First-principles data

monoclinic NiCoIr2 (space group No. 12) was studied in N12, where its electronic DOS in a window of about ±0.2 eV centered on the Fermi energy equals 1.488 states/eV per atom, its mean carrier speed at the Fermi energy equals 3.036 10⁵ m/s, its spin polarisation of the electronic states near the Fermi level equals -11.99 % and its highest spin moment of any atom equals 1.315 μB. SiSSe (space group Ima2) (+1% biaxial strain in the (010) plane) was studied in SCAN+rVV10 (remark: doubtful: it relaxed to a cell whose proportions differ from the given one's by over 8%), where its strain energy per atom equals 0.790 meV/atom and its average in-plane normal stress (+ tensile, − compressive) equals 0.520 GPa. Within PBEsol, orthorhombic InAgC4P2N2 (space group No. 35) is found to have a formation energy of 0.92 eV atom⁻¹. Within RS-DDH, hexagonal Mg3BN3 (space group No. 194) (+0.5% isotropic strain within the (11-20) plane) is found to have a calculated electronic band gap of 3.24 eV. Within PBEsol, GaAl6P2As5 (space group R3m) is found to have a conduction-band effective mass of 0.32 m₀. CsPtO6I (space group P312) was studied in r2SCAN, where its formation energy equals -0.80 eV atom⁻¹. tetragonal Ta4Zr4Si3Ge (space group No. 107) was studied in r2SCAN+rVV10 (remark: doubtful: it includes the strain energy of another functional's geometry), where its formation energy equals -0.75 eV atom⁻¹. trigonal PbClI (space group No. 156) was studied in r2SCANh, where its calculated electronic band gap equals 3.53 eV. orthorhombic Al2RhRu2Ti (space group No. 65) was studied in PET-OMAD-S (machine-learned potential), where its formation energy equals -0.85 eV atom⁻¹. NaIrS2 (space group R-3m) was studied in PET-OMAD-S (machine-learned potential), where its lowest optical-branch frequency at the BZ center (negative for an imaginary mode) equals 123.0 cm^-1, its average lattice thermal conductivity at 300 K equals 11.77 W/mK, its κ_lat ⊥ c at 300 K equals 16.98 W/mK, its κ_L along the c axis at 300 K equals 1.350 W/mK and its orientation-averaged phonon thermal conductivity at 300 K for isotopically pure material equals 11.83 W/mK. monoclinic AlInSc2N4 (space group No. 12) was studied in PET-MAD-S 1.6 (machine-learned potential), where its lowest optical-branch frequency at the BZ center (negative for an imaginary mode) equals 167.9 cm^-1. Within PET-MAD-S 1.6+D3(BJ) (machine-learned potential), rhombohedral La2SeF2Cl2 (space group No. 166) (uniaxial [1-100] strain of +1.2%) is found to have a lowest optical-branch frequency at the BZ center (negative for an imaginary mode) of 52.07 cm^-1. Within r2SCAN, tetragonal NiTiSb (space group No. 129) is found to have an atomic volume of 16.6 Å^3/atom. Experiment gives NiTiSb (F-43m) a volume of 16.87 Å³/atom (diffraction). Within GFN1-xTB (tight binding), tetragonal B2NP (space group No. 115) (-2% isotropic strain within the (001) plane) is found to have a strain energy per atom of 11.17 meV/atom and an average in-plane normal stress (+ tensile, − compressive) of -10.42 GPa. Ag2SrSnCl6 (space group R3) was studied in LDA (VWN) (remark: doubtful), where its direction-averaged hole mass m_h (harmonic mean) equals 1.431 m₀. CaCu2Sn2 (space group C2/m) (-1% uniaxial strain along [001]) was studied in PBEsol, where its atomic volume equals 20.6 Å^3/atom.